DFT results

According to GGA-PBE, NiTi2Te4 (No. 12) has a ΔH_f of -0.56 eV atom⁻¹.
According to GGA-PBE, MgNi (No. 123) has a theoretical density of 4.86 g/cm^3, a signed distance to the hull of all other phases (positive above) of 54 meV atom⁻¹, a cohesive energy of the solid of 3.27 eV atom⁻¹ and a density of states at the Fermi level of 0.38 per eV per atom.
According to r2SCAN+rVV10, CsTaB2O6 (No. 31) has a theoretical density of 4.98 g/cm^3, a signed distance to the hull of all other phases (positive above) of -20 meV atom⁻¹ and a cohesive energy of the solid of 6.70 eV atom⁻¹.
According to r²SCAN, SrPbLu2O6 (No. 146) has a ΔH_f of -2.84 eV atom⁻¹.
At the HSE06 level, BaNiP2 (Cmcm) shows a theoretical E_g^dir of 1.61 eV.
At the r2SCAN+rVV10 level, CuGa3As2Te2 (No. 115) shows a magnetization M of 0.00 μB per atom.
According to r²SCAN, V2CAs (No. 194) has a bulk elastic modulus of 215 GPa.
At the r²SCAN level, EuWC2 (No. 62) shows an elastic shear modulus of 86 GPa and a Young's modulus E of 215 GPa.
At the HSEsol level, BaBeSi2Te6 (P1) shows a volume per atom of 30.7 Å³/atom.
At the HSE06 level, Mn2SiO4 (manganese orthosilicate) (No. 70) shows a magnetization M of 0.00 μB per atom.
According to r²SCAN, CsLiPt (No. 194) has a magnetization M of 0.00 μB per atom.
Experimentally, IrP2 (P21/c) has an optical gap of 1.1 eV (298 K). At the HSE06 level, IrP2 (iridium diphosphide) (No. 14) shows a theoretical energy gap of 1.17 eV.
According to r²SCAN, Y2NbBe4S (No. 160) has a ΔH_f of -0.42 eV atom⁻¹.
According to r²SCAN, Mn3FeIr6 (No. 123) has a largest atom-resolved magnetic moment of 3.44 μ_B, a net magnetization of 0.00 T, an absolute DOS spin polarization at E_F of 0.0 % and an energy advantage of parallel spin alignment over the best alternative arrangement of -301.2 meV per magnetic atom.
According to PBEsol, Reuss's bound at 300 K, CsTlO2 (No. 166) has a PBEsol-calculated K_Reuss at 300 K of 72.2 GPa.
According to r²SCAN, HoNi2Ge2 (I4/mmm) has a ΔH_f of -0.71 eV atom⁻¹.
At the r²SCAN level, BaPb2F6 (No. 164) shows a bulk elastic modulus of 71 GPa.
According to r2SCAN+rVV10, LiCrS2 (I41/amd) has a ΔH_f of -1.18 eV atom⁻¹.
According to GGA-PBEsol, ThNiAl2 (No. 51) has a ΔH_f of -0.55 eV atom⁻¹.
According to r²SCAN, Zr6FeTe2 (No. 189) has a volume per atom of 21.4 Å³/atom.
At the GGA-PBE level, LaNiPt4 (No. 187) shows a theoretical density of 14.87 g/cm^3, a signed distance to the hull of all other phases (positive above) of -5 meV atom⁻¹, a cohesive energy of the solid of 5.89 eV atom⁻¹ and a density of states at the Fermi level of 0.76 per eV per atom.
In experiments on Sr2TbRuO6 (P21/c), the volume is 13.80 Å³/atom (diffraction). At the r²SCAN level, Sr2TbRuO6 (P21/c) shows a volume per atom of 13.8 Å³/atom.
According to r²SCAN, LiMnS2 (I41/amd) has a magnetization M of 0.00 μB per atom.
According to DD-r2SCANH with spin-orbit coupling, hemimorphite (Zn4Si2O7(OH)2·H2O) has a DD-r²SCANH E_g(min. direct) − E_g(fundamental) of 0.25 eV.
At the r²SCAN level, RaMn2Bi2 (No. 139) shows a magnetization M of 0.00 μB per atom.
According to GGA-PBE, Ba3BeO3Te (R-3c) has a volume per atom of 23.7 Å³/atom.
At the r²SCAN level, CaPt(CN)2 (No. 63) shows a volume per atom of 17.1 Å³/atom.
At the r2SCAN+rVV10 level, Tl2CuFeF6 (Fm-3m) shows a theoretical E_g^dir of 0.10 eV.
According to r²SCAN, KCdP (No. 194) has an elastic shear modulus of 22 GPa and a Young's modulus E of 55 GPa.
At the r2SCAN+rVV10 level, NaLi2GaP2 (No. 122) shows a magnetization M of 0.00 μB per atom.
According to GGA-PBE, BaNi2Ru2B4 (No. 81) has a magnetization M of 0.00 μB per atom.
According to r²SCAN, Li7MgN3 (No. 166) has a theoretical energy gap of 2.16 eV.